First-principles data

According to r2SCAN meta-GGA, LiGdMo2O8 in P2/c (remark: the magnetic order is undecided) has a magnetic moment of 0.00 μB per atom.
According to r2SCAN meta-GGA, ZrFeSi in Pnma has a volume of 15.4 Å³ per atom.
At the r2SCAN meta-GGA level, LaCoGe in P4/nmm shows a density of 7.09 g/cm³, an energy above competing phases of 35 meV/atom, a cohesive energy of 4.78 eV/atom and a states at Fermi level of 0.35 per eV per atom.
According to HSE06 hybrid DFT, Sr2NiMoO6 (strontium nickel molybdate) in C2/m has a largest atomic moment of 1.72 μB, a magnetisation of 0.00 T and a lead of parallel spins over the best other order of -15 meV per magnetic atom. Measurements on Sr2NiMoO6 (I4/m) find an ordered moment of 1.88 μB (for Ni, 20 K, neutron powder diffraction).
According to DFT-LDA, Hf2Ga3C4 in P63/mmc has a magnetic moment of 0.00 μB per atom.
At the DD-RSH-CAM with spin-orbit coupling level, As2Se3 (arsenic selenide) in C2/m shows a computed band gap of 0.94 eV. Experiment gives As2Se3 (amorphous) an optical gap of 1.8 eV (300 K, optical absorption).
At the r2SCAN meta-GGA level, Li7AsN4 in P-43m shows a magnetic moment of 0.00 μB per atom.
According to r2SCAN meta-GGA, FeCo2Al8 in Immm has a formation energy of -0.28 eV per atom.
At the r2SCAN meta-GGA level, Sc2SnP in R-3m shows a bulk modulus of 81 GPa.
According to r2SCAN meta-GGA, PdCr2O6 in Pnnm has a density of 5.52 g/cm³, an energy above competing phases of 68 meV/atom and a cohesive energy of 4.68 eV/atom.
At the r2SCAN meta-GGA level, the NdCoSi2 (151) surface in Cmcm (without spin polarization) shows a surface energy of 1.59 J/m².
At the RPBE level, the L12 ScIr3 (111) surface in Pm-3m shows an adsorption energy of O by RPBE of -0.27 eV, an adsorption energy of N by RPBE of -1.29 eV and an adsorption energy of N less that of O by RPBE of -1.019 eV.
According to r2SCAN meta-GGA, the YNiBC (110) surface in P4/nmm (without spin polarization) has a work function of 3.47 eV.
According to r2SCAN meta-GGA, the YPd2Si2 (114) surface in I4/mmm has a work function of 4.02 eV.
At the r2SCAN meta-GGA level, Sr2ZnMoO6 in P21/c shows a density of 5.78 g/cm³, an energy above competing phases of 2 meV/atom and a cohesive energy of 5.37 eV/atom.
At the r2SCAN meta-GGA level, a (001)-oriented surface of Li2RuO3 (lithium ruthenate) in C2/m shows a work function of 2.27 eV.
At the DD-r²SCANH with spin-orbit coupling level, Li2Ga3SbO8 in P4332 shows an excess of the least direct gap over the band gap by DD-r2SCANH of 0.03 eV.
At the RPBE level, the Zr2InN (10-10) surface in P63/mmc (slab: large) shows an adsorption energy of F by RPBE of -1.896 eV.
At the r2SCAN meta-GGA level, Y15GaGe16O56 in Cm shows a static dielectric constant of 16.9.
At the the study of adsorption in HSE06 (starting from r²SCAN's structures) level, the Cu3Ag4 (001) surface in I4/mmm shows an adsorption energy of COOH by HSE06 of 0.20 eV, an adsorption energy of COOH less that of HCOO by HSE06 of 0.914 eV and an adsorption energy of HCOO by HSE06 of -0.71 eV.
At the r²SCAN+rVV10 level, rock salt magnesium sulfide in Fm-3m shows a volume of 17.5 Å³ per atom. Experimentally, it has a volume of 17.61 Å³/atom (diffraction).
According to r2SCAN meta-GGA, ScTi2N3 in C2/m has a shear modulus of 192 GPa and a Young's modulus of 464 GPa.
At the r2SCAN meta-GGA level, the Sc5TiN6 (131) surface in C2/m (remark: on (131), next to N and Sc) shows a barrier to splitting adsorbed H2 in r2SCAN of 0.59 eV, a barrier to splitting gaseous H2 in r2SCAN of 0.498 eV, an energy of H2's fragments side by side in r2SCAN of 0.34 eV and a transition-state energy for splitting H2 in r2SCAN of 0.50 eV.
At the r²SCAN+rVV10 level, M'-YTaO4 in P2/c shows a density-of-states mass of the electrons of 2.97 mₑ, a density-of-states mass of the holes of 2.42 mₑ, an electrons' least distance to the next band, among the states near their edge of 0.12 eV, an electron mass in the lightest direction of 1.25 mₑ, an electron mass in the heaviest direction of 2.49 mₑ and a distance from the electrons' edge to the other spin's of 0.00 eV.
At the r2SCAN meta-GGA level, a neutral N vacancy defect (Vac_N) in ZrTi7N8 in Fm-3m (N-rich) shows a formation energy of 2.92 eV.
According to r2SCAN meta-GGA, TiBe4 in I4/mmm has a volume of 9.9 Å³ per atom.
At the r2SCAN meta-GGA level, MgIrGe in Pnma shows a volume of 16.3 Å³ per atom.
At the r2SCAN meta-GGA level, Ba24TiNb15O64 in R3m shows a formation energy of -3.14 eV per atom.
According to r2SCAN meta-GGA, a neutral Sn vacancy in Ca2AgSn2 in C2/m has a change of the net moment by a vacancy of 0.00 μB.
According to vdW-DF3-opt2, GeSiSe3 in C2/m has a volume of 24.7 Å³ per atom.
At the r2SCAN meta-GGA level, K6PdGe2 in R-3m shows a density of 2.52 g/cm³, an energy above competing phases of 122 meV/atom, a cohesive energy of 1.96 eV/atom and a states at Fermi level of 0.31 per eV per atom.
At the GGA-PBEsol level, Sc2ZrCo in Pnma shows a shear modulus of 31 GPa and a Young's modulus of 82 GPa.